Nb₂IrAl₃, (101̄0)-oriented film, ca. 9 Å thick, in the ordered crystal's own setting, outermost Al sites occupied by Co | r2SCAN (remark: doubtful: the cell isn't fully relaxed) | theoretical band gap 0.0 eV
Hf₂Zr₄Si₃ (Amm2) | HSE06 | theoretical band gap 0.0 eV
CoPt5 (P-62m) | HSE06 | theoretical band gap 0.0 eV
HfNb₂Ga₂ (P4/mbm), (100) facet, 10.5 Å thick film | HSE06 | theoretical band gap 0.0 eV
La2SbO2 (I4/mmm), (101) surface, 11.5 Å film | HSE06 | theoretical band gap 0.0 eV; vs experiment: La2SbO2 (anti-ThCr2Si2 type tetragonal, I4/mmm): band gap = 0.17 eV (film, optical absorption)
ZnInPO (Pmc2₁) | HSE06 (remark: doubtful) | theoretical band gap 0.4 eV
NbMoS2Se2 (C2/m), sheet, 1 layer | HSE06+D3(BJ) | theoretical band gap 0.0 eV
YAuO₂ (R3̄m), (101̄0) facet, 10.2 Å thick film | PBEsol | theoretical band gap 0.0 eV
TaMoS₃Se (Cm) | HSE06+D3(BJ) | theoretical band gap 0.0 eV
SrCaRuCuZn6 (Cm) | HSE06 | theoretical band gap 0.0 eV
W₃MoCr₂ (P4/mmm), (110) facet, 6.5 Å thick film | HSE06 | theoretical band gap 0.0 eV
Au3GeSb (P-1) | PBEsol | theoretical band gap 0.0 eV